WC predicts that TaPtAl2 (space group I4/mmm) has a formation energy per atom of -0.30 eV per atom.
WC predicts that ordered ZnS0.2Se0.8 (space group R3m) (ε_biax = +1% in the (0001) plane) has a computed energy band gap of 1.42 eV. Experimentally, ZnS0.2Se0.8 (P63mc) has a band gap of 2.84 eV (nanostructure, UV-vis absorption edge).
PBEsol predicts that MgCdZn8O10 (space group P3m1) (+2% uniaxial strain along [1-100], other dimensions held) (remark: doubtful: the gap is so narrow that the bands may be inverted) has a harmonic mean of the directional hole effective masses of 0.697 m0.
PBEsol predicts that Cs2Te3 (space group Cmc21) has a harmonic mean of the directional hole effective masses of 0.558 m0, a Hill-averaged shear modulus GH of 8.79 GPa, a VRH Young's modulus of 22.05 GPa, a Poisson's ratio (Voigt–Reuss–Hill average) of 0.255 and a longitudinal wave speed cL in a polycrystal of 2.297 km/s.